DFT results

Calculations on Ba₂O₆TiZr (P4mm) (under 6 GPa) with DFT (PBEsol) yield an enthalpy relative to the Pmm2 structure of -10.67 meV/atom.

With DFT (PBEsol), we obtain for perovskite KMgF3 (Pm-3m) an energy of formation of -3.32 eV/atom.

Calculations on CoPd (P6̄m2) with DFT (PBEsol) yield a density of 10.74 g/cm³, a mean distance to the nearest neighbour of 2.598 Å, a lattice constant a of 2.651 Å, a lattice constant c of 4.200 Å and a mean distance from the Pd site to its 12 nearest neighbours of 2.625 Å.

With DFT (PBEsol), we obtain for AgInNb2O7 (I-4m2) (at 2.5 GPa) a lattice constant a of 3.830 Å, a lattice constant c of 20.53 Å, a density of 5.739 g/cm³, a mean distance to the nearest neighbour of 2.003 Å and a mean distance from the In site to its 12 nearest neighbours of 2.625 Å.

With SevenNet-l3i5 (machine-learned potential), we obtain for AgCo (P6̄m2) a volume of 14.6 Å³/atom.

With DFT (PBEsol), we obtain for AuRb (Pm3̄m) (fixed CsAu cell) a calculated band gap of 0.31 eV.

With DFT (PBEsol), we obtain for GeHfN₂ (C2/m) a mean electron mass of 0.41 m_e.

With PBE+D3(BJ), we obtain for MoNbS₈W₂ (P3m1) a density of 6.386 g/cm³, a mean distance to the nearest neighbour of 2.419 Å, a lattice constant a of 3.187 Å, a lattice constant c of 24.03 Å and a mean distance from the Nb site to its 6 nearest neighbours of 2.441 Å.

Experiment gives GeRh (orthorhombic MnP-type, Pnma) a = 5.704, b = 3.215, c = 6.504 Å (Pnma setting, single crystal X-ray diffraction, on the paper's own axes). Experiment gives unstrained GeRh (Pnma) a density of 9.7 g/cm³ (calculated from X-ray cell). Calculations on MnP-type GeRh (uniaxially strained by +0.8% along [100]) with r2SCAN meta-GGA yield a lattice constant a of 5.705 Å, a lattice constant b of 3.294 Å, a lattice constant c of 6.439 Å, a density of 9.635 g/cm³, a mean distance to the nearest neighbour of 2.476 Å and a shortest distance from Ge to its first shell of neighbours of 2.476 Å.

Calculations on Au3PdCu4Sn4 (Amm2) with DFT (PBEsol) yield a lattice constant a of 5.681 Å, a lattice constant b of 5.675 Å, a lattice constant c of 12.91 Å, a density of 11.38 g/cm³, a mean distance to the nearest neighbour of 2.653 Å and a shortest distance from Sn to its first shell of neighbours of 2.662 Å.

With PET-MAD-S 1.6 (machine-learned potential), we obtain for an ultrathin sheet of Sb₂SeTe₂ (both in-plane lattice constants changed by +4.8%) (remark: without LO-TO splitting) a top optical phonon of 178 cm-1.

Experimentally, TaB2 (P6/mmm) has a volume of 8.98 Å³/atom (diffraction). With PET-OMAD-S (machine-learned potential), we obtain for AlB2-type TaB2 (P6/mmm) a volume of 9.0 Å³/atom.

Calculations on ordered Hf₀.₅Zr₀.₅Se₂ (Pc) ((010) in-plane biaxial strain of +2%) with HSE06@PBE yield a calculated band gap of 1.69 eV.

Experimentally, NiTi (P21/m) has a volume of 13.64 Å³/atom (diffraction). With DFT (PBE), we obtain for NiTi austenite a volume of 13.7 Å³/atom.

With DFT (PBEsol), we obtain for ordered Sn₀.₂₅Ge₀.₇₅S (Pm) an energy of formation of -0.31 eV/atom.

Calculations on CdMnSe₂ (Cm) with DFT-LDA yield a mean electron mass of 0.15 m_e.

Calculations on AlTa₂Zr₃ (R32) with PET-OMat-S (machine-learned potential) yield a lowest optical phonon at the zone centre (negative if imaginary) of 39.29 cm⁻¹.

With PET-OMat-S (machine-learned potential), we obtain for TaNbN2 (Pmm2) (-1% biaxial strain in the (010) plane) an energy relative to the unstrained cell of 5.062 meV/atom and a mean in-plane stress, positive in tension of -7.619 GPa.

With MACE-MPA-0+D3(BJ) (machine-learned potential), we obtain for BiKO₆TaY (P4mm) a volume of 15.2 Å³/atom.

With DFT (PBE), we obtain for Cu₃Ni₃Sn₂ (Amm2) ((100) in-plane biaxial strain of +1.2%) a lattice constant a of 4.263 Å, a lattice constant b of 5.515 Å, a lattice constant c of 9.471 Å, a density of 9.012 g/cm³, a mean distance to the nearest neighbour of 2.592 Å and a shortest distance from Ni to its first shell of neighbours of 2.594 Å.

Calculations on VWN2 (Imm2) (+1% biaxial strain in the (010) plane) with rev-vdW-DF2 yield a density of states within about 0.2 eV of the Fermi level of 0.524 states/eV per atom and a mean Fermi velocity of 3.775 10⁵ m/s.

With DFT (PBEsol), we obtain for InNaO₂ (R3̄m) ((0001) in-plane biaxial strain of +0.8%) (remark: doubtful) a hole mass (harmonic mean over directions) of 1.580 m_e.

With r2SCAN meta-GGA, we obtain for Cr₂Mg₃O₇ (Cmcm) a largest spin moment on one atom of 2.190 μB.

Calculations on ordered Hf₀.₅Ti₀.₅N (P4/mmm) with DFT-LDA yield a volume of 10.2 Å³/atom.

Calculations on Cr₂MnSb₃ (P3̄m1) ((0001) in-plane biaxial strain of -1%) with DFT (PBEsol) yield a strain normal to the (0001) plane of 0.757 %.

With PET-OMat-S (machine-learned potential), we obtain for Ru2GeSi (Pmn21) a bulk modulus of 195 GPa.

With r2SCAN meta-GGA, we obtain for Ag₂AlCo₂GaO₆ (Pmm2) ((001) in-plane biaxial strain of +2.4%) (remark: not the ground state) a net moment of 0.52 μB/atom.

With DFT (PBE), we obtain for BiNb (I4₁md) ((001) in-plane biaxial strain of -0.8%) a volume of 23.1 Å³/atom.

As measured, unstrained Mn4N (ε, Pm-3m) has an ordered moment of 3.85 μB (for Mn, 77 K, Mn I site, neutron diffraction). With DFT (PBE), we obtain for Mn₄N (Pm3̄m) ((111) in-plane biaxial strain of -1.2%) (remark: doubtful) a density of states at the Fermi level of 0.996 states/eV per atom, a spin polarisation near the Fermi level of 63.34 % and a largest spin moment on one atom of 3.050 μB.

Calculations on GaInO₃ (R3̄c) with r2SCAN meta-GGA yield a hole mass (harmonic mean over directions) of 1.401 m_e.

Calculations on HfNbO₆Pb₂ (P4/mmm) ((100) in-plane biaxial strain of +0.75%) with DFT (PBEsol) yield an energy relative to the unstrained cell of 1.616 meV/atom and a mean in-plane stress, positive in tension of 2.798 GPa.

With PBE+U, we obtain for CsF₆NiY (Imma) a net moment of 0.00 μB/atom.